delta-TiN, (001) surface plane, 4.2 Å thick film
functional: PBE
remark: doubtful: it includes the strain energy of another functional's geometry
surface energy γ: 1.3 J/m²

ZrTiPd<sub>2</sub>Si<sub>4</sub> (space group Pm, monoclinic), Bi<sub>Si</sub> (site 1 of 4), sublattice concentration 1/16
functional: r2SCAN
mean density of states in a window of roughly ±0.4 eV centred on E<sub>F</sub>: 0.357 states/eV per atom

SnSi3 (space group P3m1), (11-20) surface, 4.1 Å film, hydrogen-capped
functional: HSE06
calculated band gap E<sub>g</sub>: 3.4 eV

PtCuAl<sub>2</sub> (space group P2<sub>1</sub>, monoclinic), (100) surface plane, 4.7 Å thick film
functional: PBEsol
mean nearest-neighbour (NN) spacing: 2.460 Å
z<sub>max</sub> − z<sub>min</sub> of the slab's atomic positions: 2.939 Å
shortest interatomic contact: 2.435 Å

ordered PtS<sub>1.5</sub>Te<sub>0.5</sub>, 2D sheet
functional: LDA
remark: doubtful
EA: 5.1 eV

PdNi (space group R-3m, rhombohedral), (10-10) surface plane, 5.4 Å thick film
functional: PBEsol
surface energy γ: 2.1 J/m²

wurtzite AlN, C<sub>N</sub>, sublattice concentration 1/18
functional: PBE0
calculated width of the largest electronic gap close to E<sub>F</sub>: 3.318 eV
calculated HOMO-LUMO energy gap ΔE<sub>HL</sub>: 2.280 eV
total spin moment m<sub>s</sub> of the cell: 1 μB
largest atomic spin magnetic moment: 0.316 μB
measured: undoped AlN (wurtzite, P63mc): band gap = 6.23 eV

LaTe, (001) surface slab, around 10 Å in thickness
functional: PBE
lattice constant a: 4.585 Å
mean nearest-neighbour (NN) spacing: 3.150 Å
separation of the outermost nuclei along the surface normal: 6.858 Å

MgCuAl2 (space group Cmcm), (001) surface, 3.5 Å film
functional: LDA
remark: doubtful: it includes the strain energy of another functional's geometry
surface energy γ: 1.6 J/m²

Zn<sub>2</sub>SnSiN<sub>4</sub> (space group Pc, monoclinic)
functional: revPBE
effective mass of electrons: 0.19 m_e

3R-MoSSe (space group R3m), sheet, 2 layers
functional: optB88-vdW
remark: doubtful
E<sub>vac</sub> − E<sub>VBM</sub>: 4.7 eV

Ta<sub>2</sub>NbTe<sub>6</sub> (space group C2/m, monoclinic)
functional: r2SCAN
remark: doubtful: it includes the strain energy of another functional's geometry
E<sub>form</sub>: -0.4 eV atom⁻¹

RbKLa2Mg4O8 (space group I4/mmm)
functional: PBEsol
remark: doubtful
harmonic mean of the directional hole effective masses: 1.520 m_e

In<sub>3</sub>GaSe<sub>3</sub>S (space group Cm, monoclinic), 2D sheet, thickness of 2 layers
functional: HSEsol
remark: doubtful
EA: 4.2 eV

Cu2O (space group Pn-3m), (111) surface, 9.9 Å film
functional: HSE06
calculated band gap E<sub>g</sub>: 1.9 eV
measured: bulk Cu2O (cuprite, Pn-3m): band gap = 2.17 eV

ordered Ga<sub>0.75</sub>Al<sub>0.25</sub>As (space group Cm, monoclinic), (010) surface plane, 10.2 Å thick film
functional: PBE+D3(BJ)
EA: 3.9 eV

GaAlP2 (space group Pmc21)
functional: PBE
mean atomic volume: 21 Å³/atom

t-ZrO<sub>2</sub>, (100) surface plane, 7.2 Å thick film
functional: PBE
E<sub>vac</sub> − E<sub>VBM</sub>: 6.0 eV

SnMgO<sub>2</sub> (space group P2<sub>1</sub>/m, monoclinic), Ga<sub>Sn</sub>, sublattice concentration 1/8
functional: WC
remark: doubtful: it includes the strain energy of another functional's geometry
substitution energy: 0.7 eV

α-GeSe (space group Pnma), sheet, 1 layer
functional: HSE06@PBE
calculated band gap E<sub>g</sub>: 1.6 eV
measured: GeSe (Pnma): band gap = 1.26 eV (nanostructure, 4 layers, diffuse reflectance)

ordered Si<sub>0.5</sub>Ge<sub>0.5</sub> (space group P6<sub>3</sub>/mmc, hexagonal), (0001) surface plane, 19.3 Å thick hydrogen-passivated film
functional: optB88-vdW
E<sub>vac</sub> − E<sub>VBM</sub>: 4.7 eV

V<sub>2</sub>AlO<sub>4</sub> (space group Imma, orthorhombic)
functional: r2SCAN
lattice constant a: 5.769 Å
unit-cell parameter b: 5.773 Å
c-axis lattice parameter: 8.641 Å

HfSTe (space group P3m1, trigonal)
functional: PBE+D3(BJ)
lattice constant a: 3.734 Å
c-axis lattice parameter: 6.240 Å

ZrPtS<sub>2</sub>Te<sub>2</sub> (space group Pm, monoclinic), 2D sheet, thickness of 2 layers
functional: r2SCAN
remark: doubtful
workfunction: 4.4 eV